At the SG4 level, AgCuGa in Cc shows an electronic DOS in a window of about ±0.2 eV centered on the Fermi energy of 0.286 states/eV per atom. At the PBEsol level, LaAg₂GeSi in I4mm, No. 107 (-1.2% (001) biaxial strain) shows an electronic DOS in a window of about ±0.2 eV centered on the Fermi energy of 0.241 states/eV per atom, an E_strain of 2.730 meV per atom and an average in-plane stress (tensile positive) of -1.993 GPa. At the PBEsol level, ordered Sn₀.₅Ge₀.₅ in R3̄m, No. 166 (under 2 GPa pressure) shows an electronic DOS in a window of about ±0.2 eV centered on the Fermi energy of 0.176 states/eV per atom and a Fermi-surface average of vF of 5.152 10⁵ m/s. According to PBEsol+SOC, vanadium iron fluoride (VFeF₆) in R3̄, No. 148 has an electronic DOS in a window of about ±0.2 eV centered on the Fermi energy of 0.616 states/eV per atom, a maximum atom-resolved spin moment of 3.876 μ_B and a maximum absolute site-resolved orbital moment m_orb of 0.065 μ_B. At the HSE06 level, V₄AuC₂P in P6̄m2, No. 187 shows an electronic DOS in a window of about ±0.2 eV centered on the Fermi energy of 0.496 states/eV per atom. According to PBEsol, the Mg-Ti-Cu compound MgTi₂Cu₃ in P4/mmm, No. 123 has an electronic DOS in a window of about ±0.2 eV centered on the Fermi energy of 0.832 states/eV per atom, a spin polarization P close to the Fermi level of 1.15 %, a Hill-averaged shear modulus GH of 42.15 GPa, a Young's modulus (Voigt–Reuss–Hill average) of 112.2 GPa, a C11 of 133.2 GPa and a C12 of 97.41 GPa. At the WC level, the Zr-Pd-Zn compound Zr₃PdZn₂ in P4/mmm, No. 123 shows an electronic DOS in a window of about ±0.2 eV centered on the Fermi energy of 0.799 states/eV per atom. According to MS0, the Nb-Ta-W compound NbTaW in Imma, No. 74 has an electronic DOS in a window of about ±0.2 eV centered on the Fermi energy of 0.402 states/eV per atom. According to LDA, hexagonal MnCoGe in P63/mmc has an electronic DOS in a window of about ±0.2 eV centered on the Fermi energy of 0.825 states/eV per atom, a spin polarization P close to the Fermi level of -17.33 % and a maximum atom-resolved spin moment of 2.153 μ_B. Measurements on MnCoGe (P63/mmc) find an ordered moment of 2.4 μB (hexagonal Ni2In-type, for Mn, NMR). At the HSE06 level, the Mo-Ir-Al compound MoIr₄Al₃ in P4/mmm, No. 123 shows an electronic DOS in a window of about ±0.2 eV centered on the Fermi energy of 0.455 states/eV per atom. According to LDA, the Hf-Cr compound Hf₄Cr in I4/m, No. 87 (cell parameters taken from Hf₄W) has an electronic DOS in a window of about ±0.2 eV centered on the Fermi energy of 1.280 states/eV per atom. At the PBEsol level, the Ta-Rh-Co-Zn compound TaRhCoZn in I4̄m2, No. 119 (under 5 GPa pressure) shows an electronic DOS in a window of about ±0.2 eV centered on the Fermi energy of 0.362 states/eV per atom and a Fermi-surface average of vF of 5.301 10⁵ m/s.